[GGA-PBEsol] MoP (P-6m2, No. 187), +2.4% biaxial strain in the (0001) plane: cell volume per atom = 14.6 Å^3/atom; vs observed: unstrained MoP (P-6m2): volume = 14.35 Å³/atom (diffraction)
[PBE+U] InPd2Gd2 (P4/mbm, No. 127): cell volume per atom = 23.1 Å^3/atom
[GFN1-xTB (tight binding)] rutile TiO2 (P42/mnm), +2.25% biaxial strain in the (001) plane: cell volume per atom = 9.6 Å^3/atom; vs observed: unstrained TiO2 (P42/mnm): volume = 10.38 Å³/atom (diffraction)
[PET-OMat-S+D3(BJ) (machine-learned potential)] ZnSnCs2Br6 (I4/m, No. 87): cell volume per atom = 34.2 Å^3/atom